With PBEsol, we obtain for Li3TlTe3 [Pm-3m] a polycrystalline shear modulus in the Voigt-Reuss-Hill approximation of 10.44 GPa, a VRH-averaged elastic modulus E of 28.12 GPa, an elastic tensor component C11 of 64.00 GPa, an elastic tensor component C12 of 13.69 GPa and an elastic tensor component C44 of 5.25 GPa.
With PBEsol, we obtain for ScVGe4(110) surface [#22] (thickness t = 4.3 Å) a work function Φ of 4.16 eV.
Calculations on Sr4Hf2ZrTiO12 [#83] with MACE-MPA-0+D3(BJ) (machine-learned potential) yield a frequency of the highest optical mode at Γ in the computed cell of 832.6 1/cm.
Calculations on GaAl6P5As2 [#160] with HSE06 yield a theoretical widest DOS gap near the Fermi level EF of 1.977 eV and a theoretical HOMO-LUMO energy gap ΔEHL of 1.977 eV.
Calculations on AlN with PET-MAD-S 1.6+D3(BJ) (machine-learned potential) yield a V/N of 10.3 Å³/atom. Measurements on it find a volume of 10.43 Å³/atom (diffraction).
With r2SCANh, we obtain for the neutral Se self-interstitial in Al4SeS3 [#156] (calculated in a cell of 32 atoms) a theoretical widest DOS gap near the Fermi level EF of 1.925 eV and a theoretical HOMO-LUMO energy gap ΔEHL of 1.925 eV.
With PBE+D3(BJ), we obtain for SnSSe [C2/m] a V/N of 24.1 Å³/atom.
Calculations on a neutral Sb vacancy (site 2 of 2) in In2PSb [P3m1] (32-atom cell, from the pure elements) with PBEsol (remark: doubtful) yield an E_f of 1.40 eV.
With WC, we obtain for a 2D sheet of CrSiTe3 a theoretical band gap of 0.54 eV.
Calculations on In9Ga3Se9TeS2 [#157] with MACE-MPA-0+D3(BJ) (machine-learned potential) yield a polycrystalline shear modulus in the Voigt-Reuss-Hill approximation of 15.08 GPa, a VRH-averaged elastic modulus E of 38.15 GPa, a frequency of the highest optical mode at Γ in the computed cell of 285.3 1/cm and a formation energy referenced to the P3m1 phases of In3GaSe3S and In3GaSe3Te of -2.688 meV/atom.
With PBE+D3(BJ), we obtain for a 2D sheet of NbSe2 [#194] (4 ML) a density of electronic states g(E) within roughly 0.2 eV on either side of the Fermi level of 0.899 states/eV per atom.
With r2SCAN+rVV10, we obtain for Cl replacing Se (site 5 of 7) in Mo4SSe7 [#6] (substitution level 1/14) (remark: doubtful: it includes the strain energy of another functional's geometry) an energy of substitution of 0.70 eV.
With HSE06@PBE, we obtain for a neutral Ba antisite on the Sr site in BaSrF2I2 [#74] (calculated in a cell of 24 atoms) a theoretical widest DOS gap near the Fermi level EF of 5.250 eV and a theoretical HOMO-LUMO energy gap ΔEHL of 5.250 eV.
Calculations on low cristobalite (SiO2) with r²SCAN yield a theoretical direct gap Eg,dir of 6.132 eV. As measured, SiO2 (P42/mnm) has an optical gap of 8.75 eV (single crystal, 290 K, optical absorption threshold).
With PBE, we obtain for Mg replacing Si (site 3 of 8) in GeSi2 [#8] (x_Mg = 12.5%) a theoretical HOMO-LUMO energy gap ΔEHL of 0.000 eV.
Calculations on FeCoNi(100) surface [#107] (thickness t = 4.9 Å) with PBEsol yield a magnetic moment per atom of 1.71 Bohr magnetons per atom.
Calculations on Pd16SbPI2 [#82] with LDA yield a density of electronic states g(E) within roughly 0.4 eV on either side of the Fermi level of 0.552 states/eV per atom.
With HSE06, we obtain for a (11-20) film of CaAl2Si2 (about 8 Å thick, with Mg for the outermost Ca) a valence band maximum below the vacuum level of 4.54 eV.
Calculations on the (010) surface of TaVO5 [P21/m] (9.3 Å film) with PET-OMAD-S (machine-learned potential) yield a surface energy of 0.71 J/m².
Calculations on Sb substituting for Te in a sheet of InTeI (12.5% Sb) with HSE06@PBE (remark: doubtful) yield a total spin moment per cell of 1 μ_B.
Calculations on the neutral C self-interstitial in ZrTa2C3 [#59] (24 atoms per supercell, pure elements as reference) with PBE yield an E_f of 4.27 eV.
Calculations on NbWMo(001) surface [#63] (thickness t = 4.6 Å) with PET-OMat-S (machine-learned potential) yield a surface energy of 2.64 J/m².
Calculations on P substituting for S in Bi3Te2S [P-3m1] (1 in 6) with PBE+D3(BJ) yield an a-axis length of 4.281 angstrom, a c-axis lattice parameter of 23.35 angstrom, an avg. dopant–NN distance (3 neighbors) of 2.766 angstrom and a ΔV/V (per-atom volumes) of -0.694 %.
With RPBE, we obtain for TiFeS2 [#164] (remark: doubtful) a magnetic moment per atom of 0.58 Bohr magnetons per atom.